DFT results

Formula, Symmetry, Case, Theory, Remark, Result, experiment
NpSi2, #15, "+3.6% strain along [010], no Poisson relaxation", PBEsol, -, "near-Fermi-level density of states (DOS, window half-width ≈ 0.4 eV) 1.903 states/eV per atom; largest single-site spin moment (m_max) 3.381 μ_B; axial stress under uniaxial loading (tensile positive) 7.918 GPa", -
FePt6Ni, P4/mmm, +1.5% biaxial strain in the (001) plane, PBEsol, -, "near-Fermi-level density of states (DOS, window half-width ≈ 0.4 eV) 1.258 states/eV per atom; spin polarisation in the vicinity of the Fermi level -16.55 %; largest single-site spin moment (m_max) 3.173 μ_B; energy relative to the unstrained structure 5.697 meV atom⁻¹; mean biaxial stress (tension positive) 4.073 GPa", -
TiWNi2Si2, P21/m, at 10 GPa, LAK, -, "near-Fermi-level density of states (DOS, window half-width ≈ 0.4 eV) 0.563 states/eV per atom", -
Sr2NiO3Br, #129, in the Sr2NiO3Cl lattice, r2SCAN+rVV10, -, "near-Fermi-level density of states (DOS, window half-width ≈ 0.4 eV) 0.237 states/eV per atom; spin polarisation in the vicinity of the Fermi level 63.51 %; largest single-site spin moment (m_max) 0.928 μ_B", -
VPt2S2Se4, P-3m1, spins ferromagnetic, rev-vdW-DF2, -, "near-Fermi-level density of states (DOS, window half-width ≈ 0.4 eV) 0.454 states/eV per atom; spin polarisation in the vicinity of the Fermi level 63.49 %; largest single-site spin moment (m_max) 1.468 μ_B", -
Al8SiCN4S2, #38, -1.5% axial strain in the [100] direction, BLYP, -, "near-Fermi-level density of states (DOS, window half-width ≈ 0.4 eV) 0.124 states/eV per atom", -
ordered ZrSe1.6Te0.4, #156, -3% (0001) biaxial strain, rev-vdW-DF2, -, "near-Fermi-level density of states (DOS, window half-width ≈ 0.4 eV) 0.262 states/eV per atom; energy relative to the unstrained structure 16.49 meV atom⁻¹; mean biaxial stress (tension positive) -3.683 GPa", -
Fe4Co3NiB4, #38, -, r²SCAN, -, "near-Fermi-level density of states (DOS, window half-width ≈ 0.4 eV) 0.546 states/eV per atom; spin polarisation in the vicinity of the Fermi level -53.28 %; largest single-site spin moment (m_max) 2.537 μ_B", -
NbTe2, #194, -, vdW-DF3-opt2, -, "near-Fermi-level density of states (DOS, window half-width ≈ 0.4 eV) 0.680 states/eV per atom", -
Nb2Sn3Te10, #12, -, rVV10, -, "near-Fermi-level density of states (DOS, window half-width ≈ 0.4 eV) 0.601 states/eV per atom", -
MnGe, #191, moments aligned ferromagnetically, MVS, -, "near-Fermi-level density of states (DOS, window half-width ≈ 0.4 eV) 0.462 states/eV per atom; spin polarisation in the vicinity of the Fermi level -10.32 %; largest single-site spin moment (m_max) 2.620 μ_B", "MnGe (B20, P213): ordered moment 1.81 μB (for Mn, neutron powder diffraction)"
Hf4FeGa, P4/mcc, -, HISS+SOC, -, "near-Fermi-level density of states (DOS, window half-width ≈ 0.4 eV) 0.655 states/eV per atom", -
Ti3Cu4SiGe, #189, -, r²SCAN, -, "near-Fermi-level density of states (DOS, window half-width ≈ 0.4 eV) 0.489 states/eV per atom; energy relative to the P-6 ordering 1.202 meV atom⁻¹", -
Au4In3Sn3Sb2, #160, -0.5% (0001) biaxial strain, r2SCAN+SOC, -, "near-Fermi-level density of states (DOS, window half-width ≈ 0.4 eV) 0.405 states/eV per atom", -
ZrCr2AlC2, #194, in the TiCr2AlC2 lattice, r2SCAN+rVV10, -, "near-Fermi-level density of states (DOS, window half-width ≈ 0.4 eV) 0.732 states/eV per atom", -
NbSn2, #70, at 4 gigapascals, MS0, -, "near-Fermi-level density of states (DOS, window half-width ≈ 0.4 eV) 0.493 states/eV per atom", -
PdRh3Ni4As2P2, #38, -, r²SCAN, -, "near-Fermi-level density of states (DOS, window half-width ≈ 0.4 eV) 0.346 states/eV per atom; energy relative to the I4mm ordering -2.284 meV atom⁻¹", -
Ge5Si5C4, R3m, at 2 GPa, r²SCAN, -, "near-Fermi-level density of states (DOS, window half-width ≈ 0.4 eV) 0.152 states/eV per atom", -
BaMnOsO6, #162, -, TASK, -, "near-Fermi-level density of states (DOS, window half-width ≈ 0.4 eV) 0.434 states/eV per atom; spin polarisation in the vicinity of the Fermi level 34.50 %; largest single-site spin moment (m_max) 2.807 μ_B", -
In3Ga3PSb5, #25, -, MS-PBEl, -, "near-Fermi-level density of states (DOS, window half-width ≈ 0.4 eV) 0.393 states/eV per atom", -
ordered Y3Ag2Al0.5Ga0.5, #12, +0.8% (010) biaxial strain, r2SCAN+rVV10, -, "near-Fermi-level density of states (DOS, window half-width ≈ 0.4 eV) 0.730 states/eV per atom", -
FeAl5, #189, without spin polarization, LDA, -, "near-Fermi-level density of states (DOS, window half-width ≈ 0.4 eV) 0.495 states/eV per atom; energy relative to the ferromagnetically initialized state 0.00 meV per Fe atom", -
ZrCo2Al, #123, "P4/mmm-type order, 33% pairs of dissimilar atoms", PBEsol, -, "near-Fermi-level density of states (DOS, window half-width ≈ 0.4 eV) 0.734 states/eV per atom; energy relative to the Fm-3m ordering 124.4 meV atom⁻¹", -
WHfS2Te2, #164, "-1.5% (0001) biaxial strain, out-of-plane dimension fixed", r2SCAN+D3(BJ), -, "near-Fermi-level density of states (DOS, window half-width ≈ 0.4 eV) 0.406 states/eV per atom; mean biaxial stress (tension positive) -2.821 GPa", -
MnNi5Al, #123, -, rev-vdW-DF2, not the ground state, "near-Fermi-level density of states (DOS, window half-width ≈ 0.4 eV) 1.040 states/eV per atom; largest single-site spin moment (m_max) 2.650 μ_B", -
Nb2WMoCo8, P3m1, -, HSE12, "doubtful: a missing or small moment may come from starting with too little spin, or none", "near-Fermi-level density of states (DOS, window half-width ≈ 0.4 eV) 0.629 states/eV per atom", -
Ta4CrFe3, #123, -, PBEsol, -, "near-Fermi-level density of states (DOS, window half-width ≈ 0.4 eV) 0.823 states/eV per atom; spin polarisation in the vicinity of the Fermi level 39.97 %; largest single-site spin moment (m_max) 1.013 μ_B", -
Rh6CoNiAl8, #139, -, AM05, -, "near-Fermi-level density of states (DOS, window half-width ≈ 0.4 eV) 0.382 states/eV per atom", -
SrAuIn, Pnma, +2.25% biaxial strain in the (001) plane, HSE06, -, "near-Fermi-level density of states (DOS, window half-width ≈ 0.4 eV) 0.406 states/eV per atom; energy relative to the unstrained structure 4.202 meV atom⁻¹; mean biaxial stress (tension positive) 1.107 GPa", -
FeCo9Pt2, #156, -, HSE03, doubtful: the cell isn't fully relaxed, "near-Fermi-level density of states (DOS, window half-width ≈ 0.4 eV) 0.349 states/eV per atom; spin polarisation in the vicinity of the Fermi level -27.55 %; largest single-site spin moment (m_max) 3.210 μ_B", -
SrCaPd2CuGe3, #1, -, BLYP, -, "near-Fermi-level density of states (DOS, window half-width ≈ 0.4 eV) 0.538 states/eV per atom", -
WVSTe3, #156, -, SCAN, -, "near-Fermi-level density of states (DOS, window half-width ≈ 0.4 eV) 0.222 states/eV per atom; spin polarisation in the vicinity of the Fermi level 14.87 %; largest single-site spin moment (m_max) 1.184 μ_B", -